Compound	Space group	Case	Theory	Remark	Result	expt.
Al2Cu9Sc	C2/m	neutral Cu on the Al site, 36-atom supercell, referenced to the pure elements	PBEsol	-	formation enthalpy 0.86 eV	-
Ti2NAs	R3m	(11-20) surface, 7.8 Å thick film	r2SCAN	-	workfunction 4.24 eV	-
SiSSe	P2_1/c	sheet, 3 ML	rVV10	-	E_vac − E_VBM 6.17 eV	-
Ni5Mn2Ge	Pbam	Co-for-Ni substitution (site 3 of 3), 1 out of 20	r2SCAN	-	unit-cell edge length a 5.026 Å; cell parameter along the b axis 9.978 Å; unit cell dimension c 3.710 Å; mean distance between the dopant and its 12 nearest neighbours 2.546 Å; change in cell volume per atom 0.044 %	-
ordered Hf0.5Zr0.5Si2	P-1	-	LDA	-	density of states N(E) averaged over approximately EF ± 0.4 eV 0.295 states/eV per atom	-
AlGaZn2Ca	I-4m2	(100) surface, 10.1 Å thick film	HSE06	doubtful	density of states N(E) averaged over approximately EF ± 0.2 eV 0.328 states/eV per atom	-
Cu2GaAlO4	Pmma	neutral O vacancy (next to 1 Al, 1 Cu and 2 Ga), 32-atom cell	M08-HX	-	calculated widest DOS gap near the Fermi level EF 5.376 eV; calculated ε(lowest unoccupied) − ε(highest occupied) 5.376 eV	undoped CuAl0.5Ga0.5O2 (alloy, R-3m): band gap 2.84 eV (optical absorption)
Al2Pt3CuRu	I4mm	-	r2SCAN	-	volume per atom 14.3 Å^3/atom	-
Rh5Zn4Si	P4/mmm	(101) surface, 11.6 Å film	N12	-	workfunction 3.84 eV	-
NiPd3Ge4	Pm	Sn-for-Ge substitution (next to 2 Ge, 2 Ni and 4 Pd), 1 out of 16	AM05	doubtful: it includes the strain energy of another functional's geometry	substitution energy E_sub 0.14 eV	-
Ga6RuSr2	P-3	Sn-for-Ga substitution, 1 out of 18	HSE06	-	density of states N(E) averaged over approximately EF ± 0.4 eV 0.320 states/eV per atom	-
ordered K0.4Li0.6Br	C2/m	(010) surface, 4.2 Å thick film	r²SCAN+D4	-	electron affinity 1.58 eV	-
Sn6InNi4	I-42m	(100) surface, 10.1 Å thick film	r2SCAN	-	average nearest-neighbor distance 2.543 Å; film thickness measured between the outermost atomic centers 9.015 Å; minimum nearest-neighbour distance 2.346 Å	-
Al5CuMn4	P4/mmm	(110) surface, 5.8 Å thick film	HSE06	-	workfunction 4.65 eV	-
VWCr2	P4/mmm	Hf substituting for W, 1 in 8	PBEsol	doubtful: the average over energy may be far from the value at the Fermi level itself, and can even change the other way	density of states N(E) averaged over approximately EF ± 0.4 eV 0.688 states/eV per atom	-
TlSO2F	P2_1/m	-	r2SCAN	-	volume per atom 18.8 Å^3/atom	-